Computed values

1. α-trizinc diphosphide [P42/nmc], -1.2% uniaxial strain along [001]: r2SCAN volume 18.2 Å³ per atom; vs observed: unstrained Zn3P2 (P42/nmc): volume 18.59 Å³/atom (diffraction)
2. indium niobium sulfide InNbS3 [P21/m], -0.5% biaxial strain in the (100) plane: r2SCAN+D3(BJ) volume 19.4 Å³ per atom
3. Ba2Ca2LiZn intermetallic [Amm2]: PBEsol volume 38.1 Å³ per atom
4. tungsten manganese aluminum boride WMn2AlB4 [Pmmm]: HSE12s (remark: doubtful) volume 10.3 Å³ per atom
5. lanthanum phosphide La2P [I4/mmm], -1.5% biaxial strain in the (001) plane: PBEsol volume 25.5 Å³ per atom
6. rubidium titanium vanadium fluoride Rb4TiVF10 [C2/m]: MACE-MPA-0 (machine-learned potential) volume 19.6 Å³ per atom
7. Au3NbSe3Te [R3m]: vdW-DF volume 32.2 Å³ per atom
8. HZn2PO5 [P-1]: r2SCAN volume 10.8 Å³ per atom; vs observed: volume 10.82 Å³/atom (diffraction)
9. C2N2 [Pbca], at 1 GPa: rev-vdW-DF2 volume 14.8 Å³ per atom
10. TaIrCo6 intermetallic [P4/mmm]: PBEsol volume 11.4 Å³ per atom
11. strontium copper bismuth fluoride SrCu2BiF8 [P-1]: PBEsol volume 14.3 Å³ per atom
12. Ca4Sn2S3O5 [Pm], -1% biaxial strain in the (001) plane: r2SCAN volume 17.3 Å³ per atom